DFT results

Zr2Cu (I4/mcm) by linear response in PBEsol -> electron-phonon coupling λ 1.57
LaY (R3̄m, #166) by linear response in PBEsol -> electron-phonon coupling λ 1.02
LiRh6SiB3 (P-6m2) by linear response in PBEsol -> electron-phonon coupling λ 0.49
ScZrTc₄ (P6₃mc, #186) by linear response in r2SCAN -> electron-phonon coupling λ 1.22
Zr₃TcOs₂ (P3̄m1, #164) by linear response in PBEsol -> electron-phonon coupling λ 0.14
LaPtSi (P6̄m2, #187) by linear response in PBEsol -> electron-phonon coupling λ 1.16; vs expt.: LaPtSi (I41md): electron–phonon coupling constant 0.61 (polycrystal, by McMillan's formula, from Tc and the calorimetric Debye temperature)
ThSn (Fm3̄m, #225) by linear response in PBEsol -> electron-phonon coupling λ 0.10
Tl₅Se₃ (R3̄m, #166) by linear response in PBEsol -> electron-phonon coupling λ 0.57
ZrHCl (R3̄m, #166) by linear response in r2SCAN -> electron-phonon coupling λ 0.64
MgIrSb (F4̄3m, #216) by linear response in r2SCAN -> electron-phonon coupling λ 0.58
LiCoTe₂ (P3̄m1, #164) by linear response in PBEsol -> electron-phonon coupling λ 0.24
ThBi (Fm3̄m, #225) by linear response in PBEsol -> electron-phonon coupling λ 0.38
Ti₃C₂N (P6₃/mmc, #194) by linear response in PBEsol -> electron-phonon coupling λ 0.38
Ni₅GaP (P4/mmm, #123) by linear response in PBEsol -> electron-phonon coupling λ 0.08
RaBaPb₂ (Amm2, #38) by linear response in PBEsol -> electron-phonon coupling λ 0.23
SrYPt₂As₂ (P6₃/mmc, #194) by linear response in PBEsol -> electron-phonon coupling λ 0.48